IrBO3 in R-3c / DFT (PBEsol) / arithmetic mean of the Voigt and Reuss shear moduli 105.9 GPa / E_Hill 278.3 GPa / elastic stiffness constant C11 485.4 GPa / elastic stiffness constant C12 214.4 GPa / elastic stiffness constant C13 200.6 GPa
Ba₂CdBi₂ in Cmc2₁, #36 / PET-OMat-S (machine-learned potential) / arithmetic mean of the Voigt and Reuss shear moduli 13.40 GPa / E_Hill 34.07 GPa / polycrystalline Poisson's ratio ν (Hill average) 0.271 / v_L (polycrystal) 2.570 km/s / transverse elastic wave velocity in the polycrystal 1.440 km/s / θ_D from the mean sound velocity 137.9 K
ScCr₄C₄ in I4/m, #87 / SevenNet-0 (machine-learned potential) / arithmetic mean of the Voigt and Reuss shear moduli 59.26 GPa / E_Hill 157.5 GPa / elastic stiffness constant C11 241.6 GPa / elastic stiffness constant C12 103.7 GPa / elastic stiffness constant C13 117.0 GPa / elastic stiffness constant C33 222.4 GPa
Na3TaSe4 in I-42m / DFT-LDA / arithmetic mean of the Voigt and Reuss shear moduli 3.22 GPa / E_Hill 9.26 GPa / elastic stiffness constant C11 30.59 GPa / elastic stiffness constant C12 21.94 GPa / elastic stiffness constant C13 21.56 GPa
GaAl₂B₂As₅ in R3m, #160 / PET-MAD-S 1.6 (machine-learned potential) / arithmetic mean of the Voigt and Reuss shear moduli 57.31 GPa / E_Hill 140.5 GPa / elastic stiffness constant C11 159.9 GPa / elastic stiffness constant C12 43.46 GPa / elastic stiffness constant C13 39.77 GPa / elastic stiffness constant C33 208.1 GPa
Sr₂Cu₂Cr₂TeS₅ in Pm, #6, on the lattice of Ba2Cu2Cr2TeS5 / r2SCAN meta-GGA / arithmetic mean of the Voigt and Reuss shear moduli 25.73 GPa / E_Hill 64.55 GPa / largest local spin magnetic moment μ_spin 3.084 μB / polycrystalline Poisson's ratio ν (Hill average) 0.255 / v_L (polycrystal) 4.246 km/s / transverse elastic wave velocity in the polycrystal 2.437 km/s
BaSr₂CaTe₄ in P2/m, #10 / MACE-MPA-0 (machine-learned potential) / arithmetic mean of the Voigt and Reuss shear moduli 21.65 GPa / E_Hill 53.74 GPa / polycrystalline Poisson's ratio ν (Hill average) 0.241 / v_L (polycrystal) 3.684 km/s / transverse elastic wave velocity in the polycrystal 2.152 km/s / θ_D from the mean sound velocity 210.8 K
Cd3Hg2Se4Te in R3m / Stillinger-Weber (force field) / arithmetic mean of the Voigt and Reuss shear moduli 22.73 GPa / E_Hill 59.14 GPa / elastic stiffness constant C11 81.34 GPa / elastic stiffness constant C12 34.11 GPa / elastic stiffness constant C13 32.01 GPa / elastic stiffness constant C33 87.00 GPa
BeCu₂PbTe₄ in Ama2, #40 / SevenNet-0 (machine-learned potential) / arithmetic mean of the Voigt and Reuss shear moduli 9.88 GPa / E_Hill 27.60 GPa / highest Γ-point phonon frequency of the simulation cell 384.2 1/cm / energy difference ΔE with respect to the I4̄ ordered configuration 5.136 meV/atom / polycrystalline Poisson's ratio ν (Hill average) 0.397 / v_L (polycrystal) 3.068 km/s
C₅H₃I₂N in Fmm2, #42 / BEEF-vdW / arithmetic mean of the Voigt and Reuss shear moduli 2.60 GPa / E_Hill 6.84 GPa / polycrystalline Poisson's ratio ν (Hill average) 0.317
C15 Laves phase TaV₂ / MACE-MPA-0 (machine-learned potential) / arithmetic mean of the Voigt and Reuss shear moduli 98.19 GPa / E_Hill 255.8 GPa / elastic stiffness constant C11 352.2 GPa / elastic stiffness constant C12 147.8 GPa / elastic stiffness constant C44 95.60 GPa / polycrystalline Poisson's ratio ν (Hill average) 0.302 [observed: shear modulus 47.8 GPa (10 K, resonant ultrasound spectroscopy), Poisson's ratio 0.375 (300 K, resonant ultrasound spectroscopy); TaV2 (alloy, Im-3m): Young's modulus 143.8 GPa (295 K, resonant ultrasound spectroscopy)]
RhCo₃Ni₂Ga₆ in I4/mmm, #139, on the lattice of RhCo3Ni2Al6 / MACE-MPA-0 (machine-learned potential) / arithmetic mean of the Voigt and Reuss shear moduli 59.77 GPa / E_Hill 163.2 GPa / elastic stiffness constant C11 310.8 GPa / elastic stiffness constant C12 118.7 GPa / elastic stiffness constant C13 182.3 GPa / elastic stiffness constant C33 234.0 GPa
Sc₄NiPt₂Cu in R3̄m, #166 / PET-OMat-S (machine-learned potential) / arithmetic mean of the Voigt and Reuss shear moduli 40.25 GPa / E_Hill 108.2 GPa / elastic stiffness constant C11 178.4 GPa / elastic stiffness constant C12 89.04 GPa / elastic stiffness constant C13 79.06 GPa / elastic stiffness constant C33 187.9 GPa
Cr2TaZrC4 in P2/m / MACE-MPA-0 (machine-learned potential) (remark: not the ground state) / arithmetic mean of the Voigt and Reuss shear moduli 154.6 GPa / E_Hill 389.4 GPa / polycrystalline Poisson's ratio ν (Hill average) 0.260 / v_L (polycrystal) 7.388 km/s / transverse elastic wave velocity in the polycrystal 4.209 km/s / θ_D from the mean sound velocity 644.5 K
LiVPtHg in F4̄3m, #216, on the lattice of LiVPtZn / r2SCAN meta-GGA / arithmetic mean of the Voigt and Reuss shear moduli 47.75 GPa / E_Hill 135.1 GPa / elastic stiffness constant C11 283.4 GPa / elastic stiffness constant C12 254.3 GPa / elastic stiffness constant C44 99.68 GPa
Ru₁₁Si₅ in Pm3̄m, #221, on the lattice of Fe11Si5 / MACE-MPA-0 (machine-learned potential) / arithmetic mean of the Voigt and Reuss shear moduli 145.4 GPa / E_Hill 401.8 GPa / elastic stiffness constant C11 648.1 GPa / elastic stiffness constant C12 525.8 GPa / elastic stiffness constant C44 256.2 GPa / polycrystalline Poisson's ratio ν (Hill average) 0.382